Calculated properties

* Lu<sub>3</sub>RhO<sub>6</sub>(21-34) surface [R-3]: r²SCAN+rVV10 ionization energy 3.91 eV
* FrHgSb(11-24) surface [P6<sub>3</sub>/mmc]: r²SCAN+rVV10 ionization energy 3.64 eV
* CaZn<sub>2</sub>P<sub>2</sub>(01-11) surface [P-3m1]: r²SCAN ionization energy 4.01 eV; vs lab value: CaZn2P2 (P-3m1): ionisation energy 5 eV (powder, photoelectron yield spectroscopy)
* P<sub>3</sub>N<sub>5</sub>(10-2) surface [P2<sub>1</sub>/c]: r²SCAN ionization energy 7.57 eV
* MgHfF6 [Fm-3m], (100) surface: r²SCAN ionization energy 10.34 eV
* Sb<sub>2</sub>Po<sub>2</sub>Te(0001) surface [R-3m]: r²SCAN+rVV10 ionization energy 4.63 eV
* MgScZrN<sub>3</sub>(010) surface [Cmcm]: r²SCAN ionization energy 3.87 eV
* Al2SiSe [I-42d], (110) surface: r²SCAN ionization energy 5.31 eV